Calculated properties

- rock-salt aluminum nitride, (001) in-plane biaxial strain of +2.4%, no out-of-plane cell relaxation: DFT (LDA) calculated min. direct gap 5.122 eV; vs measured: AlN (F-43m): smallest direct gap 5.93 eV (film, spectroscopic ellipsometry)
- MnTe (F-43m): DFT (PBEsol) net magnetization 2.44 Bohr magnetons per atom
- Sn11C (No. 156): HSEsol calculated E_gap 0.00 eV
- ordered HgSn0.5Ge0.5P2 (No. 82): DFT (r2SCAN) lowest zone-centre optic mode frequency (negative when imaginary) 37.64 cm-1